Simulation summary

| Formula | Space group | System | Functional | Remark | Theoretical min. direct gap [eV] | observed |
|---|---|---|---|---|---|---|
| ZrSi2O6 | C222, No. 21 | under an applied pressure of 3 GPa | HSE06 | - | 7.011 | - |
| naquite (FeSi) | - | under an applied pressure of 16 GPa | PBE | doubtful: the gap is so narrow that the bands may be crossed or inverted | 0.168 | FeSi (cubic FeSi (B20), P213) at ambient pressure: smallest direct gap 0.07 eV (single crystal, 7 K, spectroscopic ellipsometry) |
| W2Mo2S3Se5 | Pm | +2.4% biaxial strain in the (001) plane | HSE06@PBE | - | 1.648 | - |
| hafnium tungsten oxide (HfWO5) | Pm, No. 6 | uniaxial ε_[100] = +2.25%, ε_⊥ = 0 | LDA | - | 1.096 | - |
| w-BN | P63mc | +2% uniaxial strain along [0001] | GW (G0W0@LDA) | - | 9.933 | BN (hexagonal (layered), P63/mmc): smallest direct gap 6.42 eV (film, 300 K, photocurrent excitation spectroscopy) |
| half-Heusler ScPtSb | - | - | rSCAN | - | 1.125 | - |
| ordered Sn0.5Si0.5 | F-43m, No. 216 | -4.5% biaxial strain in (111), no Poisson relaxation | LDA | doubtful: the gap is so narrow that the bands may be crossed or inverted | 0.806 | - |
| AlB5N6 | P-62m | +4.5% biaxial strain in the (0001) plane | HSE06 | - | 4.358 | - |
| aluminum tantalum niobium oxide (Al2TaNbO8) | P2, No. 3 | - | PBE0@PBE | - | 6.269 | - |
| yttrium chloride (YCl3) | - | isolated sheet, at the lattice parameters of InCl3 | PBEsol | - | 4.547 | - |
| wurtzite GaN | P63mc | +1% biaxial strain in the (0001) plane | HSE06@PBE | - | 3.087 | unstrained GaN (2H, P63mc): band gap 3.39 eV (300 K) |
| GeSc2SeTe3 | Imm2, No. 44 | uniaxial ε_[010] = +3%, ε_⊥ = 0 | PBEsol | doubtful: the gap is so narrow that the bands may be crossed or inverted | 0.200 | - |